When In substituting for Zn in MgZnO2 (P-4m2) (1 in 8) is calculated with SevenNet-0+D3(BJ) (machine-learned potential), the substitutional energy is 0.74 eV.
We ran r2SCAN meta-GGA on HfZr5N6O3 (Cm) (remark: doubtful: it includes the strain energy of another functional's geometry) and found that its ΔH<sub>f</sub> is -2.39 eV/atom.
When a 2D slab of Sn<sub>3</sub>GeSSe<sub>7</sub> (Pm, #6) (layer count 2) is calculated with DFT-LDA (remark: doubtful), the effective mass of electrons is 0.30 m₀.
When a (10-10)-oriented surface of wurtzite AlP (13.5-Å-thick slab) is calculated with HSE06@PBE, the CBM depth below vacuum is 3.63 eV.
We ran r2SCAN meta-GGA on Mn<sub>Ti</sub> (site 2 of 3) in Ti<sub>3</sub>WAl<sub>8</sub> (Amm2, #38) (substituted fraction x = 1/9) and found that its substitutional energy is 1.03 eV.
We ran GGA-PBEsol on a (110)-oriented surface of ordered Sc<sub>0.6</sub>In<sub>0.4</sub>N (I4/mmm, #139) (6.8-Å-thick slab) and found that its nearest-neighbor distance averaged over all atoms is 2.210 Å, its distance between the top and bottom atomic planes of the slab is 4.624 Å and its separation of the closest pair of atoms is 2.164 Å.
We ran MACE-MPA-0+D3(BJ) (machine-learned potential) on Zn<sub>5</sub>HgS<sub>6</sub> (Pm, #6) and found that its Debye temperature Θ<sub>D</sub> from the average sound velocity is 283.8 K.
When a 2D slab of FeOCl-type ZrNI (layer count 2) is calculated with r2SCAN+rVV10, the CBM depth below vacuum is 4.44 eV.
We ran r2SCAN meta-GGA on InGa<sub>2</sub>Al<sub>3</sub>AsP<sub>5</sub> (Cm, #8) and found that its mean atomic volume is 21.7 Å³/atom.
When the (110) surface of zinc-blende CdTe (F-43m) (6.8 Å film) is calculated with DFT-LDA, the nearest-neighbor distance averaged over all atoms is 2.743 Å, the distance between the top and bottom atomic planes of the slab is 4.929 Å and the separation of the closest pair of atoms is 2.731 Å.
We ran r2SCAN meta-GGA on NbVO<sub>5</sub> (Cc, #9) and found that its calculated largest gap near E<sub>F</sub> is 2.359 eV and its calculated HOMO-LUMO gap is 2.359 eV.
We ran PW91 on a (010)-oriented surface of Co<sub>2</sub>Ag<sub>2</sub>Al<sub>3</sub> (Cm, #8) (7.1-Å-thick slab) and found that its electronic density of states near the Fermi level (within about 0.2 eV) is 1.052 states/eV per atom.
Experimentally, Cd0.5Zn0.5S0.5Se0.5 (wurtzite, P63mc) has a band gap of 2.43 eV (film, 300 K, optical transmission). When a (11-20)-oriented surface of CdZnSSe (R3m, #160) (4.1-Å-thick slab) is calculated with GGA-PBE, the calculated E<sub>g</sub> is 2.26 eV.
We ran GGA-PBEsol on Ge<sub>Al</sub> in AlBNSb (R3m, #160) (substituted fraction x = 1/7) and found that its electronic density of states near the Fermi level (within about 0.4 eV) is 0.131 states/eV per atom.
We ran GGA-PBE on Zn substituting for Al in PtCuAl4 (I422) (1 in 16) and found that its unit-cell edge length a is 6.138 Å, its unit-cell parameter c is 4.986 Å, its doped-site bond distance d<sub>avg</sub>, averaged over the 15 nearest neighbours is 2.996 Å and its relative change in volume per atom is -0.067 %.
We ran DFT-LDA on CdHgGa<sub>2</sub>Al<sub>2</sub>Te<sub>8</sub> (C2, #5) (remark: doubtful: it includes the strain energy of another functional's geometry) and found that its ΔH<sub>f</sub> is -0.32 eV/atom.
We ran MACE-MPA-0+D3(BJ) (machine-learned potential) on a (11-20)-oriented surface of BaHgO<sub>2</sub> (R-3m, #166) (4.2-Å-thick slab) and found that its surface energy per unit area is 0.49 J/m2.
We ran LAK on the (11-20) surface of Cs2BrCl (R-3m) (5.0 Å film) and found that its ionisation energy is 5.87 eV.
When a 2D slab of VS<sub>2</sub> is calculated with GGA-PBEsol, the net spin moment is 0.24 μB per atom.
We ran PBE0 on MgPb3Se4 (R-3m) and found that its calculated largest gap near E<sub>F</sub> is 1.369 eV and its calculated HOMO-LUMO gap is 1.369 eV.
When C<sub>Si</sub><sup>×</sup> in Si<sub>2</sub>GeC (P-4m2, #115) (32-atom simulation cell, with respect to the elemental phases) is calculated with optB88-vdW (remark: doubtful: it includes the strain energy of another functional's geometry), the formation energy E<sub>f</sub> is 2.33 eV.
When Ta3NbO10 (Pm) is calculated with GGA-PBEsol, the mean atomic volume is 17.2 Å³/atom.
We ran GGA-PBEsol on YScInN3 (C2/m) and found that its static ε<sub>r</sub> is 54.2.
We ran GGA-PBE on CaZrCo<sub>4</sub>Si<sub>4</sub> (C2/m, #12) and found that its electronic density of states near the Fermi level (within about 0.4 eV) is 0.560 states/eV per atom.
We ran GGA-PBE on a (101)-oriented surface of Mn<sub>2</sub>B (I4/mcm, #140) (8.0-Å-thick slab) (remark: doubtful) and found that its electronic density of states near the Fermi level (within about 0.2 eV) is 1.280 states/eV per atom.
When a (0001)-oriented surface of Sc<sub>2</sub>O<sub>3</sub> (R-3c, #167) (4.7-Å-thick slab) is calculated with DFT-LDA (remark: doubtful: it includes the strain energy of another functional's geometry), the surface energy per unit area is 1.75 J/m2.
When a neutral Se vacancy in β-InSe (P63/mmc) (32-atom cell) is calculated with PBE+D3, the calculated HOMO-LUMO gap is 0.424 eV.
When C<sub>N</sub> (next to 3 Al and 3 Sc) in YScAlN<sub>3</sub> (P3m1, #156) (substituted fraction x = 1/12) is calculated with GGA-PBE, the unit-cell edge length a is 3.234 Å, the unit-cell parameter c is 7.737 Å, the doped-site bond distance d<sub>avg</sub>, averaged over the 6 nearest neighbours is 2.248 Å and the relative change in volume per atom is 1.114 %.
When a (010)-oriented surface of ordered In<sub>0.5</sub>Ga<sub>0.5</sub>N (Pmc2<sub>1</sub>, #26) (17.7-Å-thick slab) is calculated with GGA-PBE, the CBM depth below vacuum is 4.69 eV.
We ran r2SCAN meta-GGA on CdIn<sub>2</sub>Se<sub>2</sub>S<sub>2</sub> (C2, #5) and found that its effective mass of electrons is 0.18 m₀.
When Ge<sub>2</sub>SiN<sub>4</sub> (P2<sub>1</sub>/m, #11) is calculated with GGA-PBEsol, the separation of the closest pair of atoms is 1.731 Å.
We ran rev-vdW-DF2 on a 2D slab of ordered MoTe<sub>1.5</sub>S<sub>0.5</sub> (Cm, #8) (1 ML) and found that its calculated lowest direct bandgap is 1.168 eV.